rhombohedral InGaSSe (R3m, #160) was studied in DFT-LDA, where its lowest optical phonon frequency at Γ (imaginary shown as negative) equals 23.93 1/cm.
Within MACE-MPA-0+D3(BJ) (machine-learned potential), monoclinic ZrTi<sub>3</sub>S<sub>2</sub>O<sub>6</sub> (C2/m, #12) is found to have a maximum zone-centre vibrational frequency of the computational cell of 724.2 1/cm.
An atomically thin sheet of 2H-tungsten telluride (P6<sub>3</sub>/mmc, #194) (3L) was studied in rev-vdW-DF2, where its ionization potential (IP) equals 4.81 eV.
orthorhombic Ni<sub>2</sub>InSb (Pmn2<sub>1</sub>, #31) was studied in DFT (PBEsol), where its volume equals 16.0 Å^3/atom.
trigonal AlB<sub>2</sub>P<sub>2</sub>As(11-20) surface (P3m1, #156) (8.7 Å thick) was studied in DFT (PBE), where its surface energy γ equals 0.83 J/m2.
Within DFT (PBEsol), a lead substitutional on aluminum (site 2 of 2) in rhombohedral Al<sub>2</sub>B<sub>3</sub>N<sub>5</sub> (R3m, #160) (1/8 substitution) is found to have a total spin magnetic moment of the cell of 0.998 Bohr magnetons and a maximum local spin moment of 0.203 Bohr magnetons.
Within DFT (PBEsol), InGaTe5 (I-4) is found to have a volume of 31.7 Å^3/atom.
L10 NiZn (P4/mmm) was studied in WC, where its volume equals 11.5 Å^3/atom. As measured, it has a volume of 12.19 Å³/atom (diffraction).
Within rSCAN, a sheet of PbSnBr4 is found to have a CBM depth below vacuum of 4.22 eV.
Within PET-MAD-S 1.6 (machine-learned potential), cubic Ga<sub>4</sub>SbP<sub>3</sub> (P-43m, #215) is found to have a polycrystalline transverse sound velocity of 3.072 km/s and a θ<sub>D</sub>^el of 360.7 K.
A (110)-oriented surface of orthorhombic SiO<sub>2</sub> (silicon dioxide) (C222<sub>1</sub>, #20) (8.8 Å thick) was studied in SCAN, where its CBM depth below vacuum equals 4.04 eV. As measured, SiO2 (phase not stated) has an electron affinity of 0.9 eV.
A neutral vacancy on the tellurium sublattice (site 3 of 3) in monoclinic Pb<sub>4</sub>SnSe<sub>2</sub>Te<sub>3</sub> (Cm, #8) (supercell of 30 atoms) was studied in r2SCAN meta-GGA, where its average outward displacement of the defect's nearest neighbors equals -0.155 Å and its maximum displacement of a host atom from its unrelaxed position equals 0.526 Å.
Within DFT (PBEsol), a cadmium substitutional on aluminum (next to 6 Al, 2 Ir and 6 Pt) in orthorhombic IrPt<sub>2</sub>NiAl<sub>4</sub> (Pmm2, #25) (25% Cd doping) is found to have a cell length a of 2.916 Å, a b of 4.361 Å, a c-axis lattice parameter of 9.043 Å, an avg. dopant–NN distance (14 neighbors) of 2.937 Å and a lattice volume change on a per-atom basis of 6.414 %.
A tin substitutional on scandium (site 1 of 2) in trigonal ScAlN<sub>2</sub> (P-3m1, #164) (1/12 substitution) was studied in r2SCAN+rVV10, where its substitution energy equals 5.51 eV.
orthorhombic In<sub>2</sub>NP(110) surface (Pmc2<sub>1</sub>, #26) (13.3 Å thick) was studied in WC (remark: doubtful: it includes the strain energy of another functional's geometry), where its surface energy γ equals 0.72 J/m2.
Mg8S6TeSe (Pm) was studied in DFT (PBE) (remark: doubtful: it includes the strain energy of another functional's geometry), where its formation enthalpy equals -1.26 eV atom⁻¹.
orthorhombic Ga<sub>3</sub>PAs<sub>2</sub>(010) surface (Imm2, #44) (18.0 Å thick) was studied in HSE06@PBE, where its CBM depth below vacuum equals 3.76 eV.
rhombohedral PbCdTe<sub>2</sub>(11-20) surface (R-3m, #166) (11.2 Å thick) was studied in DFT (PBE), where its surface energy γ equals 0.29 J/m2.
Within r2SCAN meta-GGA, a gallium substitutional on platinum in tetragonal PtNiAl<sub>2</sub> (I4/mmm, #139) (1/8 substitution) is found to have a cell length a of 4.134 Å, a c-axis lattice parameter of 12.43 Å, an avg. dopant–NN distance (14 neighbors) of 2.791 Å and a lattice volume change on a per-atom basis of 0.383 %.
Within DFT (PBE), P substituting for Sn in Ge7Sn (P3m1) (1 in 4) (remark: doubtful: it includes the strain energy of another functional's geometry) is found to have a substitution energy of 0.13 eV.
A neutral arsenic antisite on the aluminum site (next to 1 As and 3 P) in rhombohedral Al<sub>2</sub>PAs (R3m, #160) (supercell of 28 atoms) was studied in DFT (PBEsol), where its average outward displacement of the defect's nearest neighbors equals 0.128 Å and its maximum displacement of a host atom from its unrelaxed position equals 0.147 Å.
orthorhombic Na<sub>4</sub>Ag<sub>2</sub>SbAs (Amm2, #38) was studied in PET-MAD-S 1.6 (machine-learned potential), where its volume equals 24.4 Å^3/atom.
A neutral vacancy on the tellurium sublattice (next to 3 Sb) in a sheet of SnScSbTe<sub>4</sub> (28-atom supercell, referenced to the pure elements) was studied in DFT (PBE) (remark: doubtful: it includes the strain energy of another functional's geometry), where its formation energy E<sub>f</sub> equals 1.34 eV.
Fe4Co (I4/m) was studied in MACE-MPA-0 (machine-learned potential), where its volume equals 11.8 Å^3/atom.
Within AM05, orthorhombic AlTaO<sub>4</sub> (aluminium tantalate) (Cmmm, #65) is found to have a calculated widest band gap in the vicinity of the Fermi level of 1.877 eV and a calculated energy separation between the highest filled and lowest empty states of 1.877 eV.
Within DFT-LDA, monoclinic GaAlAs<sub>2</sub>(010) surface (Cm, #8) (4.0 Å thick) is found to have an ionization potential (IP) of 5.68 eV.
A (110)-oriented surface of MgO (magnesia) (19.3 Å thick) was studied in DFT-LDA, where its CBM depth below vacuum equals 2.87 eV. When MgO (rocksalt, Fm-3m) is measured, the electron affinity is 0.85 eV (300 K).
monoclinic HfTi<sub>2</sub>NiSi<sub>4</sub> (Pm, #6) was studied in DFT (PBEsol), where its volume equals 14.8 Å^3/atom.
hexagonal IrAl<sub>3</sub>(11-20) surface (P6<sub>3</sub>/mmc, #194) (8.6 Å thick) was studied in DFT (PBE), where its mean density of states in a window of roughly ±0.2 eV centred on E<sub>F</sub> equals 0.292 states/eV per atom.
Neutral hydrogen at an interstitial site in A15 Mo<sub>3</sub>Al (32-atom simulation cell, Mo-rich chemical potentials) was studied in WC (remark: doubtful: it includes the strain energy of another functional's geometry), where its formation energy E<sub>f</sub> equals 0.12 eV.
A sheet of Bi2Se3 was studied in HSE06 hybrid DFT, where its ionization potential (IP) equals 6.37 eV.
Within DFT (PBE), rhombohedral Ge<sub>3</sub>C(11-20) surface (R3m, #160) (5.5 Å thick) is found to have a mean nearest-neighbour (NN) spacing of 2.105 Å, a height difference between the highest and lowest nuclei in the film of 4.842 Å and a minimum interatomic distance of 1.905 Å.